| Formula | Space group | Case | Method | Result | measured |
|---|---|---|---|---|---|
| pyrochlore Ca2Ta2O7 | - | 1s core orbital of oxygen, reference: IrO2, in space group 136 | DFT-r2SCAN | binding energy E_B (E_VBM = 0) 529.02 eV; core-electron binding energy shift (ΔCEBE) -0.98 eV; core-level binding energy shift due to initial-state effects -2.51 eV; core-level shift due to final-state effects 1.53 eV | - |
| K2NaInP2 | Ibam | - | r²SCAN+rVV10 | average volume per atom 26.9 Å³/atom | volume 27.34 Å³/atom (diffraction) |